First-principles data

| Formula | Space group | Case | Functional | Remark | Result | lab value |
|---|---|---|---|---|---|---|
| LiY3Pd2Hg2 intermetallic | R-3m | - | DFT (PBE) | - | lattice constant a 4.645 Å; lattice constant c 31.85 Å; density 7.431 g/cm³; mean distance to the nearest neighbour 2.872 Å | - |
| TiSiC2 | P63mc | +3% equibiaxial strain in (0001) | DFT (PBEsol) | - | energy relative to the unstrained cell 19.04 meV/atom; mean in-plane stress, positive in tension 8.871 GPa | - |
| NiAl7 intermetallic | I4/mmm | - | PET-OMAD-S (machine-learned potential) | without LO-TO splitting | highest zone-center phonon 362 cm-1 | - |
| indium arsenide (InAs) | Pmmn | - | DFT (PBE) | - | calculated band gap 0.0 eV | InAs (phase not stated): band gap = 0.36 eV (typical value) |
| ordered W0.5Mo0.5S1.25Te0.75 | Cm | +0.75% equibiaxial strain in (010) | PBE+D3(BJ) | - | hole mass (harmonic mean over directions) 1.209 m_e; energy relative to the unstrained cell 0.742 meV/atom; mean in-plane stress, positive in tension 0.885 GPa | - |
| SnSi2Ge3 | P3m1 | pressurized to 3 GPa | LDA (VWN) | - | density of states within about 0.2 eV of the Fermi level 0.072 states/eV per atom | - |
| ordered W0.5Mo0.5N | P-3m1 | [0001], [11-20] shear strain component = +3.6% | PET-OMat-S (machine-learned potential) | - | energy relative to the unstrained cell 11.70 meV/atom; shear stress 10.09 GPa | - |
| nickel silicide (NiSi2) | Fm-3m | -0.8% equibiaxial strain in (110) | DFT (LDA) | - | density 5.022 g/cm³; mean distance to the nearest neighbour 2.304 Å; shortest distance from Si to its first shell of neighbours 2.304 Å; longest distance from Si to its first shell of neighbours 2.317 Å | unstrained NiSi2 (Fm-3m): density = 4.8 g/cm³ (300 K) |
| tantalum oxide (TaO2) | I41/a | - | DFT (PBE) | - | volume 12 Å³/atom | - |
| ordered Sn0.1Si0.4Ge0.5 | I-4 | - | GFN1-xTB (tight binding) | - | elastic constant C13 58.68 GPa; elastic constant C33 112.6 GPa; elastic constant C44 44.74 GPa; Poisson's ratio (Hill average) 0.294; Vickers hardness (empirical estimate) 5.494 GPa; longitudinal speed of sound in a polycrystal 5.494 km/s | - |
| ordered TiTa0.5Nb0.5N2 | P2/m | pressurized to 12 GPa | vdW-DF-cx | - | calculated band gap 0.0 eV | - |
| rhombohedral BiFeO3 | R3c | +2.4% equibiaxial strain in (0001) | WC | - | hole mass (harmonic mean over directions) 3.244 m_e; largest spin moment on one atom 3.591 μB | unstrained BiFeO3 (rhombohedrally distorted perovskite, R3c): ordered moment = 4.11 μB (single crystal, for Fe) |
| SrGaGeH | P3m1 | -2% equibiaxial strain in (10-10) | PBE+rVV10L | - | calculated band gap 0.3 eV | - |
| zinc phosphide (Zn3P2) | Ia-3 | - | DFT (PBEsol) | doubtful: the gap is so narrow that the bands may be inverted | hole mass (harmonic mean over directions) 0.202 m_e | - |
| Cd2SnGeO6 | R3 | - | HSE06@PBE | - | calculated band gap 3.2 eV | - |
| SiO2 | P6522 | - | DFT (PBEsol) | - | volume 18 Å³/atom | SiO2 (P3121): volume = 12.62 Å³/atom (diffraction) |
| PbGe2Si5 | R3m | - | GFN1-xTB (tight binding) | - | lowest optical phonon at the zone centre (negative if imaginary) 30.82 cm⁻¹ | - |
| Mn2PbBi intermetallic | Amm2 | - | DFT (PBE) | - | volume 22 Å³/atom | - |
| ruthenium iridium oxide (RuIrO4) | Cmmm | -1.5% equibiaxial strain in (100) | vdW-DF2 | - | volume 11 Å³/atom | - |
| ordered GeS0.25Se0.75 | Pm | uniaxial strain ∥ [100]: -1% | r2SCAN+rVV10 | - | energy relative to the unstrained cell 0.244 meV/atom; uniaxial stress, positive in tension -0.232 GPa | - |
| BiSbSe2Te | - | sheet, -2% biaxial strain in its plane | PBE0@PBE | - | calculated smallest direct gap 2.206 eV | - |
| Ti2PtPdSi4 | Pm | - | DFT (r2SCAN) | - | density of states within about 0.2 eV of the Fermi level 0.380 states/eV per atom | - |
| gallium aluminum oxide (GaAlO3) | Cm | - | MACE-MPA-0+D3(BJ) (machine-learned potential) | - | volume 10 Å³/atom | - |
| hafnium tantalum vanadium silicide (HfTaV2Si4) | Pmmm | - | MACE-MPA-0 (machine-learned potential) | - | volume 15 Å³/atom | - |
| ordered Ge0.625Sn0.375 | P3m1 | - | PBE+SOC | - | density of states within about 0.2 eV of the Fermi level 0.050 states/eV per atom | - |
| Zr3TiSnAl3 intermetallic | Pm | - | DFT (PBE) | - | density 5.591 g/cm³; mean distance to the nearest neighbour 2.916 Å; lattice constant a 6.040 Å; lattice constant b 3.028 Å; lattice constant c 8.463 Å; β of the conventional cell 90.19 ° | - |
| titanium molybdenum germanide (Ti3Mo3Ge5) | Cm | - | rSCAN | doubtful: it includes the strain energy of another functional's geometry | formation energy 0.0 eV/atom | - |
| GeZrO3 | Pm-3m | - | DFT (LDA) | - | formation energy -2.4 eV/atom | - |
| Nb4N2O | P-6m2 | - | MACE-MPA-0 (machine-learned potential) | - | formation energy -0.8 eV/atom | - |
| ε-InSe | P-6m2 | - | r2SCAN+rVV10 | - | lowest optical phonon at the zone centre (negative if imaginary) 17.94 cm⁻¹ | - |
| Ge2Sb2Te5 | P1 | P1 order with 50% unlike pairs | PET-OMAD-S (machine-learned potential) | - | energy relative to the Cm order -2.551 meV/atom | - |
| β-Y2Si2O7 | C2/m | -3% equibiaxial strain in (100), other strain components zero | HSE06@PBE | - | calculated band gap 6.7 eV | - |